First-principles data

crystal; symmetry; case; theory; remark; result; measured
Hf₂TaNb₂CN₄; Cm, #8; -; GGA-PBE; -; ΔHf -1.4 eV/atom; -
B2 CsCl; -; neutral native Cl interstitial, Cl-rich limit, 32-atom supercell; MACE-MPA-0 (machine-learned potential); -; E_form 0.5 eV; -
α-SnS; -; -; GGA-PBE; -; volume 26 Å³ per atom; volume 24.31 Å³/atom (diffraction)
Na₂Ag₃Cl₅; C2/m, #12; -; PET-OMAD-S (machine-learned potential); -; volume 21 Å³ per atom; -
(010)-oriented Zn₅S₄Se surface; Cm, #8; film 7.7 angstroms in thickness; GGA-PBE; doubtful: it includes the strain energy of another functional's geometry; surface formation energy 0.5 J m-2; -
IrAl; P3m1, #156; biaxially strained by -3% in the (0001) plane; GGA-PBEsol; -; mean density of states in a window of roughly ±0.4 eV centred on EF 0.547 states/eV per atom; -
AlCu; P-1; Zn substituting for Al (next to 5 Al and 6 Cu), 1 in 15; GGA-PBE; doubtful: it includes the strain energy of another functional's geometry; ΔE_sub 0.1 eV; -
θ-Al₂Cu; I4/mcm, #140; Pd replacing Cu, substituted fraction x = 1/8; MACE-MPA-0 (machine-learned potential); -; ΔE_sub -1.3 eV; -
BiSbS3; C2/m; -; r2SCAN+D3(BJ); -; electron effective mass 0.20 mₑ; -
ScIn₂Al₃N₆; P31m, #157; -; GGA-PBEsol; -; computed minimum direct band gap 2.289 eV; -
(010)-oriented GeSe₂ surface; Fdd2, #43; film 22.1 angstroms in thickness; PW91; doubtful: it includes the strain energy of another functional's geometry; surface formation energy 0.2 J m-2; -
(100)-oriented Ni₂InBi surface; Pmn2₁, #31; film 6.0 angstroms in thickness; r2SCAN meta-GGA; doubtful: it includes the strain energy of another functional's geometry; surface formation energy 1.0 J m-2; -
(110)-oriented NaCl-type CsI surface; -; film 13.5 angstroms in thickness; SCAN; -; VBM depth below vacuum 5.4 eV; CsI (Pm-3m): ionisation energy 6.45 eV (photoelectric threshold)
BiSbSe₃; R3m, #160; nanosheet, 1 monolayer; DFT-LDA; doubtful; VBM depth below vacuum 5.8 eV; -
(0001)-oriented Bi-I surface; -; film 11.6 angstroms in thickness; r2SCAN+D4; -; surface formation energy 0.3 J m-2; Bi (phase not stated): mean surface energy 0.501 J/m² (509 to 518 K)
LiBiO₃; R3̄c, #167; -; r2SCAN meta-GGA; -; "a-axis lattice constant 5.370 Å; c-axis lattice parameter 14.25 Å; crystallographic density Dx 7.390 g/cm^3; average nearest-neighbour interatomic distance 1.945 Å; mean nearest-neighbour (NN) distance of lithium for a coordination number of 3 1.906 Å"; -
(001)-oriented InGaBi₂ surface; P4₂/nmc, #137; film 9.9 angstroms in thickness; rSCAN; -; electron work function 4.7 eV; -
(110)-oriented RuRhAl₂ surface; P4/mmm, #123; film 10.5 angstroms in thickness; DFT-LDA; doubtful: it includes the strain energy of another functional's geometry; surface formation energy 2.6 J m-2; -
Ge₄SSe₃; Pmc2₁, #26; nanosheet, 1 monolayer; rev-vdW-DF2; -; VBM depth below vacuum 4.7 eV; -
chalcopyrite MgSiN2; I-42d; neutral Mg vacancy, 32-atom cell; GGA-PBE; -; "computed max. energy gap near EF 2.498 eV; computed highest occupied to lowest unoccupied eigenvalue gap 0.402 eV"; undoped MgSiN2 (Pna21): band gap 5.6 eV (X-ray emission and absorption)
NbWS₄; Cm, #8; nanosheet, 1 monolayer; rSCAN; -; electron work function 6.1 eV; -
(100)-oriented Ag₂NiSn surface; P4/nmm, #129; film 6.3 angstroms in thickness; WC; -; electron work function 4.5 eV; -
HfVPt₅NiSi₈; Pm, #6; -; GGA-PBEsol; -; "mean density of states in a window of roughly ±0.4 eV centred on EF 0.424 states/eV per atom; energy of mixing ΔE_mix (reference states: Hf₂Pt₅NiSi₈ and V₂Pt₅NiSi₈, both in space group Pm) -16.28 meV atom⁻¹"; -
Ge₂BiSbTe₅; Cm, #8; -; MACE-MPA-0 (machine-learned potential); -; volume 33 Å³ per atom; -